Simulation summary

Compound & Space group & System & Theory & Remark & Result & lab value \\
\hline
CsKSe & F-43m, #216 & - & HSE & - & atomic volume 44.8 Å³ per atom & - \\
ZrSSe & P21/m & -0.75% biaxial strain in the (100) plane & PET-OMAD-S+D3(BJ) (machine-learned potential) & - & softest optical mode frequency at q = 0 (negative if unstable) 80.97 cm^-1 & - \\
HfVI6 & C2/m & +0.75% biaxial strain in the (0001) plane & rVV10 & - & net spin moment 0.00 μ_B/atom & - \\
InGa$_2$PAs$_2$ & Cm, #8 & - & LDA & - & atomic volume 22.8 Å³ per atom & - \\
Sc$_7$GaN$_8$ & I4/mmm, #139 & on the lattice of Sc7InN8 & mBJ & - & calculated band gap 1.20 eV & - \\
Ca$_6$Pb$_2$NF & Fm-3m, #225 & - & B3PW91 & - & atomic volume 24.1 Å³ per atom & - \\
In5PAs3Sb & Imm2 & - & PET-OMAD-S (machine-learned potential) & - & Debye temperature derived from elastic moduli 227.0 K & - \\
Cd$_6$Si$_2$N & Fm-3m, #225 & on the lattice of Mg6Si2N & HSE & - & average DOS within approximately ±0.2 eV of the Fermi level 0.212 states/eV per atom & - \\
SrRuO$_4$F & C2/m, #12 & - & HSE & - & maximum atom-resolved spin moment 0.436 μB & - \\
Nb$_3$Rh & Pm-3n, #223 & - & PET-OMAD-S (machine-learned potential) & - & atomic volume 16.7 Å³ per atom & volume 16.73 Å³/atom (diffraction) \\
Nb$_4$CuIn & I422, #97 & - & r²SCAN & - & average DOS within approximately ±0.2 eV of the Fermi level 0.796 states/eV per atom & - \\
SrCaYAgSe4 & P2/m & +0.8% biaxial strain in the (001) plane & r²SCAN & - & longest Se bond length in the first coordination shell 3.094 Å; perpendicular strain ε$_⊥$ along the (001) normal -0.731 % & - \\
Ti$_2$TaAl$_3$ & Cmmm, #65 & - & OFR2 & - & ΔE$_f$ -0.38 eV/atom & - \\
Pd$_2$PtSn & P4/mmm, #123 & - & MACE-MPA-0 (machine-learned potential) & - & ΔE$_f$ -0.48 eV/atom & - \\
GaB$_2$NSb$_2$ & P3m1, #156 & - & BLYP & - & atomic volume 17.6 Å³ per atom & - \\
GeCu$_2$O$_4$ & Fddd, #70 & +1% biaxial strain in the (110) plane & HSE & without LO-TO splitting & highest optical phonon frequency at Γ 811 cm^-1 & - \\